Simulation summary

DFT-PBE predicts that NdNiGa in P-62m (remark: 4f levels left out) has a calculated band gap E_g of 0.00 eV.

hybrid DFT (HSE06) predicts that rubidium metasilicate (Rb₂SiO₃) in Cmcm has a total magnetic moment per atom of 0.00 μ_B/atom.

hybrid DFT (HSE06) gives boron nitride (BN) in R3m a calculated minimum direct energy gap of 9.37 eV. In the lab, BN (hexagonal (layered), P63/mmc) shows a smallest direct gap of 6.42 eV (film, 300 K, photocurrent excitation spectroscopy).

hybrid DFT (HSE06) predicts that Cs₂Pb₂S₃ in R-3m has a calculated minimum direct energy gap of 1.28 eV.

hybrid DFT (HSE06) gives PbSb2O6-type calcium metaantimonate in P-31m a cell volume per atom of 13.4 A^3/atom. Measurements on it find a volume of 13.27 Å³/atom (294 K, diffraction).

r2SCAN+rVV10 predicts that K₂MgHfSe₄ in P2/m has a reaction energy ΔE_rxn for decomposition releasing Se(s) of 2.36 eV per Se atom and a relative mass loss Δm/m_0 for the first Se removal step of 13.2 %.

r2SCAN+U gives CaFe3O(PO4)3 in P21/m (remark: the magnetic order is undecided) a total magnetic moment per atom of 0.25 μ_B/atom.

DFT (r2SCAN) gives CdP2 in Pna21 a total magnetic moment per atom of 0.00 μ_B/atom.

r2SCAN+U, with Eu²⁺ and U = 5 eV gives PbFCl-type europium fluorobromide in P4/nmm a position of the lowest unoccupied 4f level (r2SCAN+U) of 12.5 eV and a top of the occupied 4f states (r2SCAN+U) of 1.9 eV.

hybrid DFT (HSE06) gives Na₂PtC₂ in P-3m1 a calculated minimum direct energy gap of 1.00 eV.

DFT (r2SCAN) gives Ba₄PbBiO₈ in Cmmm a total magnetic moment per atom of 0.00 μ_B/atom.

r2SCAN+rVV10 gives Cs₂CaSiTe₄ in I-42m a calculated band gap E_g of 1.99 eV.

hybrid DFT (HSE06) gives Ag₂TeS₃ in Cmc2₁ a calculated band gap E_g of 2.10 eV.

DFT (r2SCAN) gives LaCu₄Al₂ in I4/mmm a total magnetic moment per atom of 0.00 μ_B/atom.

r2SCAN+rVV10 predicts that Cs₂HgPb in I-42m has a total magnetic moment per atom of 0.00 μ_B/atom.

DFT-PBE gives erbium aluminate perovskite a density ρ of 7.82 g/cm^3 and an energy above the convex hull of competing phases of 18 meV per atom.

r2SCAN+rVV10 gives Na2PtS2 in Cmc21 a formation energy from the elements of -1.01 eV atom⁻¹.

DFT (r2SCAN) gives CaMgRh₃Si in R-3m a cell volume per atom of 16.1 A^3/atom.

DFT (r2SCAN) predicts that RbLi₂As in Pmmn has a cell volume per atom of 25.1 A^3/atom.

DFT-PBE predicts that sodium hydroxide (NaOH) in R-3 has a density ρ of 1.41 g/cm^3, an energy above the convex hull of competing phases of 34 meV per atom and a cohesive energy (E_coh) of 3.45 eV atom⁻¹. As measured, NaOH (Cmcm) has a density of 2.03 g/cm³ and a cohesive energy of 999.75 kJ/mol (enthalpy of atomisation at 298 K).

r2SCAN+U gives LiFe₂F₆ in P2₁ a highest magnetic moment on any atom of 4.03 μ_B, a saturation magnetisation μ_0M_s of 0.00 T and an energy of the lowest non-ferromagnetic order relative to the ferromagnetic state of -36 meV per magnetic atom.

r2SCAN+rVV10 gives KBaBiSnTe₅ in Cmc2₁ a density ρ of 5.67 g/cm^3, a cohesive energy (E_coh) of 3.26 eV atom⁻¹ and a total density of states (TDOS) at E_F of 0.01 per eV per atom.

DFT-PBE predicts that Sc₂MgNi₂ in P4/mbm has a total magnetic moment per atom of 0.00 μ_B/atom.

r2SCAN+U predicts that potassium hexafluorovanadate(V) (KVF₆) in R-3 has a total magnetic moment per atom of 0.00 μ_B/atom.

optB86b-vdW gives BaTe2S in Cmcm a density ρ of 5.47 g/cm^3 and a total density of states (TDOS) at E_F of 0.831 per eV per atom.

rev-vdW-DF2 gives Li2ZrN2 in P-3m1 a density ρ of 4.38 g/cm^3 and an energy above the convex hull of competing phases of -112 meV per atom.

HSE06 (with PBE's spin-orbit coupling added) gives antimony selenoiodide (SbSeI) in Pnma (gap: HSE06, wavelength: 589, thickness: 500) a calculated band gap indirectness with SOC (E_dir − E_g) of 0.27 eV.

r2SCAN+rVV10 gives Rb₂AgVSe₄ in Fddd a density ρ of 4.45 g/cm^3, an energy above the convex hull of competing phases of -27 meV per atom and a cohesive energy (E_coh) of 3.58 eV atom⁻¹.

r2SCAN+rVV10 predicts that rubidium bromate (RbBrO₃) in R3m has a total magnetic moment per atom of 0.00 μ_B/atom.

G0W0@HSE06 gives cotunnite-type calcium hydride a minimum direct G0W0 band gap (HSE06 starting point) of 6.32 eV and an E_g^dir − E_g (HSE06+G0W0) of 0.93 eV.

DFT (r2SCAN) predicts that Li2TcCl6 in C2/m has a highest magnetic moment on any atom of 2.09 μ_B, a saturation magnetisation μ_0M_s of 0.00 T and an energy of the lowest non-ferromagnetic order relative to the ferromagnetic state of -5 meV per magnetic atom.

DFT (r2SCAN) gives Fe₆RhAs in I4/mmm a formation energy from the elements of -0.04 eV atom⁻¹.